{"compound": "rocksalt VC", "space_group": "Fm-3m", "system": "ε_biax = -1% in the (001) plane", "method": "PET-OMat-S (machine-learned potential)", "volume [Å³ per atom]": 8.9, "experimental value": "unstrained VC (Fm-3m): volume = 9.14 Å³/atom (diffraction)"}
{"compound": "TlAg", "space_group": "P4/mmm", "system": "same cell size and shape as AgCd", "method": "PET-OMat-S (machine-learned potential)", "remark": "doubtful: it relaxed to a cell whose proportions differ from the given one's by over 8%", "VRH shear modulus G [GPa]": 17.50, "isotropic Young's modulus in the Voigt–Reuss–Hill (VRH) scheme [GPa]": 49.75, "single-crystal elastic constant C11 [GPa]": 146.4, "single-crystal elastic constant C12 [GPa]": 99.88, "single-crystal elastic constant C13 [GPa]": 86.83, "single-crystal elastic constant C33 [GPa]": 123.6}